DFT results

1. RaAg2SnSe4 (I222), neutral Ra vacancy, 32-atom cell: DFT-HSE06 calculated largest energy gap near the Fermi level 1.080 eV, calculated HOMO-LUMO energy gap ΔEHL 0.000 eV
2. Al5 Ga1 N6 (Amm2, #38), neutral N vacancy defect (Vac_N) (site 5 of 6), 48-atom supercell: SCAN+rVV10 calculated largest energy gap near the Fermi level 2.215 eV, calculated HOMO-LUMO energy gap ΔEHL 0.843 eV
3. Hf4O (Fdd2): SOGGA calculated VBM–CBM gap 0.00 eV
4. ordered Hg0.5Zn0.5Se (Pna21, #33), (100) facet, film 10.7 angstroms in thickness: DFT-PBEsol calculated minimum direct energy gap 0.851 eV
5. Ni3 Y1 Zn2 (Cmmm, #65), Ti replacing Y (Ti_Y), substituted fraction x = 1/6: DFT-HSE06 substitutional energy 1.61 eV
6. W3GeSi5 (Fmm2): DFT-r2SCAN heat of formation -0.22 eV atom⁻¹
7. A15 Nb3Au, Ca replacing Au (Ca_Au), substituted fraction x = 1/8: DFT-HSE06 substitutional energy 3.74 eV
8. BaAlGe (P63/mmc), La substituting for Ba (site 1 of 2), 1 in 16: DFT-HSE06 (remark: doubtful: it includes the strain energy of another functional's geometry) substitutional energy -0.53 eV
9. Cr1 H6 Sc2 (Fm-3m, #225), (111) facet, film 3.7 angstroms in thickness: HLE16 ionization energy 3.77 eV
10. As1 In6 N1 P4 (R3, #146): DFT-r2SCAN V/N 24.1 Å³ per atom
11. Te2 Y1 (P4/nmm, #129), (100) facet, film 15.3 angstroms in thickness: PET-OMAD-S (machine-learned potential) specific surface energy 0.47 J/m²
12. C7 Hf4 Zr3 (R-3m, #166), neutral Zr vacancy defect (Vac_Zr) (site 1 of 2), 42-atom supercell: r²SCAN+SOC density of states within about 0.4 eV of the Fermi energy 0.257 states/eV per atom
13. Ag1 Cu3 (P4/mmm, #123), neutral Cu vacancy defect (Vac_Cu) (next to 12 Cu), 32-atom supercell: DFT-r2SCAN average outward breathing displacement of the defect's nearest neighbours -0.045 Å, largest atomic shift in the host crystal 0.094 Å
14. As1 In4 N2 P1 (P3m1, #156), neutral N vacancy defect (Vac_N) (site 2 of 2), 32-atom supercell: DFT (LDA) density of states within about 0.4 eV of the Fermi energy 0.163 states/eV per atom
15. Al1 Ga1 Pt2 Sr1 (I-4m2, #119), (100) facet, film 8.4 angstroms in thickness: DFT-HSE06 calculated VBM–CBM gap 0.00 eV
16. monoclinic InNbO4, Se replacing In (Se_In), substituted fraction x = 1/4: HSE12 (remark: doubtful: the result may have an error that comes from the set-up or the analysis) maximum site-projected spin moment 0.253 μ_B
17. Y4SnTe4 (C2/m), (010) surface, 4.3 Å film: DFT-r2SCAN average nearest-neighbor distance 2.939 Å, vertical distance between the film's topmost and bottommost nuclei 3.206 Å, shortest interatomic contact 2.931 Å
18. Ru2 Ti3 W1 (P4/mmm, #123), (110) facet, film 6.5 angstroms in thickness: r²SCAN+SOC density of states within about 0.2 eV of the Fermi energy 1.124 states/eV per atom
19. Fr2NaAgS2 (C2/m): PET-MAD-S 1.6+D3(BJ) (machine-learned potential) V/N 34.4 Å³ per atom
20. Al2 Y3 Zn9 (C2/m, #12): DFT-r2SCAN density of states within about 0.4 eV of the Fermi energy 0.419 states/eV per atom
21. ZrCoBC (P4/nmm), (100) surface, 6.7 Å film: DFT-r2SCAN average nearest-neighbor distance 1.824 Å, vertical distance between the film's topmost and bottommost nuclei 5.152 Å, shortest interatomic contact 1.504 Å
22. Mg1 S2 Sc1 (R-3m, #166), (11-20) facet, film 10.8 angstroms in thickness: mBEEF WF 3.29 eV
23. Au2 Cu1 Ga1 Sc4 (R-3m, #166), (11-20) facet, film 11.7 angstroms in thickness: DFT-PBEsol WF 3.78 eV
24. Y2NiZn, (110) film, about 10 Å thick, with Cu for the outermost Y: DFT-PBEsol density of states within about 0.2 eV of the Fermi energy 0.557 states/eV per atom
25. Ag1 Cu2 P1 Se4 (I-42m, #121): SevenNet-l3i5 (machine-learned potential) V/N 22.3 Å³ per atom
26. Al1 Ga1 In1 P3 (Cc, #9): DFT-PBEsol V/N 21.8 Å³ per atom
27. K2PtTe2 (C2/m), neutral K vacancy, 35-atom cell, from the pure elements: vdW-DF-cx (remark: doubtful: it includes the strain energy of another functional's geometry) E_f 2.64 eV
28. Pd1 Rh1 Se3 (R-3, #148), neutral Rh vacancy defect (Vac_Rh), relative to the pure elements, supercell of 30 atoms: PET-OMAD-S (machine-learned potential) E_f 1.49 eV
29. geikielite (MgTiO3) (R-3): DFT-r2SCAN elastic stiffness coefficient c44 88.15 GPa, νH 0.274, polycrystalline longitudinal sound velocity 8.926 km s⁻¹, polycrystalline shear wave velocity 4.979 km s⁻¹, Debye temperature from elastic constants 760.4 K [lab value: longitudinal speed of sound = 8.38 km/s (ilmenite structure, polycrystal), transverse speed of sound = 4.49 km/s (ilmenite structure, polycrystal), Debye temperature = 687 K (from elastic constants, from the density and sound velocities measured by Liebermann)]
30. Mg4 Zn3 (P63/m, #176), (0001) facet, film 9.2 angstroms in thickness: DFT-HSE06 WF 3.86 eV
31. Al3 Cu1 Y2 (P3m1, #156), (11-20) facet, film 6.6 angstroms in thickness: DFT-HSE06 calculated VBM–CBM gap 0.00 eV
32. Ba3InSe4Br (Fmmm), I substituting for Br, 1 in 4: rev-vdW-DF2 calculated largest energy gap near the Fermi level 2.155 eV, calculated HOMO-LUMO energy gap ΔEHL 2.155 eV